Computed values

trigonal SnAsBr (No. 156) by r2SCAN+rVV10 -> lowest zone-center optical phonon frequency (negative if imaginary) -27.76 cm⁻¹
tetragonal HfO2, -3.6% biaxial strain in the (100) plane, other dimensions held by DFT (PBEsol) -> lowest zone-center optical phonon frequency (negative if imaginary) 116.7 cm⁻¹
cubic perovskite MgRbF3 by r2SCAN meta-GGA -> lowest zone-center optical phonon frequency (negative if imaginary) 154.9 cm⁻¹, direction-averaged optical dielectric constant 2.145, mean long-wavelength refractive index 1.465, birefringence (ne − no) 0.000
monoclinic ordered In0.25Al0.75N (No. 8) by DFT (PBEsol) -> lowest zone-center optical phonon frequency (negative if imaginary) 131.0 cm⁻¹, direction-averaged optical dielectric constant 5.251, mean long-wavelength refractive index 2.292
wurtzite CdS (No. 186) by DFT (PBE) -> lowest zone-center optical phonon frequency (negative if imaginary) 40.98 cm⁻¹
orthorhombic BN (No. 42), -3% uniaxial strain along [010], other dimensions held by DFT-LDA -> lowest zone-center optical phonon frequency (negative if imaginary) 752.9 cm⁻¹
alpha-GaPO4, at 4 GPa by DFT-LDA -> lowest zone-center optical phonon frequency (negative if imaginary) 54.36 cm⁻¹, direction-averaged optical dielectric constant 2.921, mean long-wavelength refractive index 1.709, birefringence (ne − no) 0.022 [lab value: GaPO4 (P3121) at ambient pressure: electronic permittivity = 2.57 (optical); GaPO4 (quartz type, P3121) at ambient pressure: refractive index = 1.603 (at 589 nm)]
MgCdF4 (Cmmm), -1.5% biaxial strain in the (010) plane by PET-OMAD-S (machine-learned potential) -> lowest zone-center optical phonon frequency (negative if imaginary) -63.30 cm⁻¹